Calculated properties

PET-OMat-S (machine-learned potential) gives rhombohedral ordered Ga<sub>0.4</sub>Al<sub>0.6</sub>As (#160) a volume per atom of 23.7 Å³ per atom.
DFT (PBEsol) predicts that rhombohedral BiAgSeTe (#160) has a theoretical E<sub>g</sub>^dir of 0.884 eV.
DFT (PBE) predicts that monoclinic Al<sub>2</sub>GaInP<sub>4</sub> (#6) has a theoretical E<sub>g</sub>^dir of 1.347 eV.
PBE+D4 predicts that Cd4SiS6 (Cc) has a reciprocal of the direction-averaged inverse hole effective mass of 1.285 m0.
r2SCAN+SOC gives an isolated sheet of NbHfSeSTe<sub>2</sub> (remark: doubtful) a N(E) within ~0.2 eV of E<sub>F</sub> of 0.606 states/eV per atom.
DFT (PBE) predicts that tetragonal FeNaAs (#129) (-3% isotropic strain within the (001) plane) has a volume per atom of 17.6 Å³ per atom.
SevenNet-l3i5 (machine-learned potential) gives cubic CdAu (#221) (fixed AuZn cell) a C11 of 216.8 GPa, a C12 of 245.0 GPa and a C44 of 66.49 GPa.
DFT (PBEsol) gives ScTaAl2 (Pmn21) (+1% biaxial strain in the (001) plane) a volume per atom of 18.5 Å³ per atom.
PBE+U predicts that MgAgFeF6 (P321) has an a-axis length of 9.178 Å and a unit cell dimension c of 4.922 Å.
In experiments on CsI (Pm-3m), the band gap is 6.0 eV. GLLB-SC gives CsCl-type CsI (Pm-3m) a theoretical E<sub>g</sub>^dir of 7.051 eV.
DFT (PBEsol) gives an isolated sheet of ordered InSe<sub>0.5</sub>S<sub>0.5</sub> (remark: doubtful) an E<sub>vac</sub> − E<sub>VBM</sub> of 6.28 eV.
Measurements on ZrBaO3 (Pm-3m) find a smallest direct gap of 5.3 eV (cubic perovskite, Γ-Γ). DFT (PBE) gives cubic ZrBaO<sub>3</sub> a theoretical E<sub>g</sub>^dir of 3.397 eV.
LDA+SOC gives an isolated sheet of GaSbSe<sub>2</sub>Te (in-plane ε<sub>xx</sub> = ε<sub>yy</sub> = +3%) (remark: doubtful: the gap is so narrow that the bands may be crossed or inverted) a theoretical E<sub>g</sub> of 0.10 eV.
DFT (PBEsol) predicts that ZrTaNb4N6 (C2/m) (+2% biaxial strain in the (100) plane) has a volume per atom of 10.9 Å³ per atom.
PBE+D3(BJ) predicts that trigonal PtSnS<sub>4</sub> (#156) (+0.8% isotropic strain within the (0001) plane) has a theoretical E<sub>g</sub> of 0.64 eV.
WC predicts that trigonal MoHf<sub>2</sub>N<sub>3</sub> (#164) has a N(E) within ~0.2 eV of E<sub>F</sub> of 0.461 states/eV per atom.
DFT (PBEsol) gives monoclinic Sr<sub>3</sub>Si<sub>2</sub>P<sub>4</sub> (#15) (fixed Sr<sub>3</sub>Si<sub>2</sub>As<sub>4</sub> cell) (remark: without LO-TO splitting) a highest Γ-point phonon frequency of 466 cm⁻¹.
DFT (PBE) predicts that tetragonal Sn<sub>2</sub>FeNb<sub>5</sub> (#140) has an E<sub>form</sub> of -0.12 eV atom⁻¹.
DFT (LDA) gives NiAs-type CuSn (uniaxial strain ∥ [0001]: -4.5%) a N(E) within ~0.2 eV of E<sub>F</sub> of 0.297 states/eV per atom, an average Fermi velocity of 12.25 10⁵ m/s and a σ (uniaxial, tension positive) of -9.313 GPa.
MACE-MPA-0 (machine-learned potential) gives cubic SnTiSr<sub>2</sub>O<sub>6</sub> (#225) a volume per atom of 13.0 Å³ per atom.
PW91 predicts that an isolated sheet of SnTiS<sub>4</sub> (in-plane ε<sub>xx</sub> = ε<sub>yy</sub> = +1.2%) has a strain energy E<sub>s</sub> of 2.635 meV per atom and a mean in-plane stress (σ<sub>xx</sub> + σ<sub>yy</sub>)/2 (negative in compression) of 0.923 N/m.
DFT (PBEsol) predicts that trigonal ordered ZnS<sub>0.5</sub>Se<sub>0.5</sub> (#156) has a theoretical E<sub>g</sub> of 1.40 eV.
LDA (VWN) predicts that LaIr3Si2 (P6/mmm) has a N(E) within ~0.2 eV of E<sub>F</sub> of 0.318 states/eV per atom.
In experiments on SnRb2Br6 (Fm-3m), the C11 is 19 GPa (Brillouin scattering / ultrasonics), the C12 is 10.4 GPa (Brillouin scattering / ultrasonics) and the C44 is 8.4 GPa (Brillouin scattering / ultrasonics). MACE-MPA-0 (machine-learned potential) predicts that cubic SnRb<sub>2</sub>Br<sub>6</sub> has a polycrystalline shear modulus in the Voigt-Reuss-Hill approximation of 5.02 GPa, a Young's modulus E in the Hill approximation of 12.68 GPa, a C11 of 16.00 GPa, a C12 of 5.36 GPa, a C44 of 4.83 GPa and a ν<sub>H</sub> of 0.263.
rev-vdW-DF2 predicts that orthorhombic InB<sub>2</sub>N<sub>3</sub> (#63) has a D<sub>calc</sub> of 4.368 g/cm3, a mean nearest-neighbor separation of 1.543 Å, an a-axis length of 2.714 Å, a unit-cell edge length b of 15.54 Å, a unit cell dimension c of 6.433 Å and an average of the 3 shortest interatomic distances from the In site of 2.025 Å.
PET-OMat-S (machine-learned potential) gives perovskite CrLuO<sub>3</sub> (+3% isotropic strain within the (001) plane) (remark: not the ground state) a strain energy E<sub>s</sub> of 19.45 meV per atom and a mean in-plane normal stress in the tension-positive convention of 9.108 GPa.
DFT (PBEsol) gives tetragonal GaIn<sub>2</sub>SbAs<sub>4</sub> (#82) (fixed In<sub>2</sub>GaAlAs<sub>4</sub> cell) a mean nearest-neighbor separation of 2.475 Å and an average of the 4 shortest interatomic distances from the Sb site of 2.679 Å.
TPSS predicts that HfZrIrP (Pm) (remark: doubtful: it includes the strain energy of another functional's geometry) has an E<sub>form</sub> of -1.07 eV atom⁻¹.
As measured, ZrTe (P-6m2) has a volume of 23.68 Å³/atom (diffraction). DFT (PBE) gives ZrTe (P-6m2) a volume per atom of 24.3 Å³ per atom.
DFT (LDA) gives In2Ga2SeTe3 (Fmm2) a volume per atom of 26.5 Å³ per atom.
PBEsol+SOC predicts that cubic Rh<sub>3</sub>Nb (#221) has a N(E) within ~0.2 eV of E<sub>F</sub> of 0.557 states/eV per atom and an average Fermi velocity of 5.278 10⁵ m/s.
DFT (PBEsol) gives tetragonal Ga<sub>5</sub>CoY (#123) (remark: doubtful: it includes the strain energy of another functional's geometry) an E<sub>form</sub> of -0.52 eV atom⁻¹.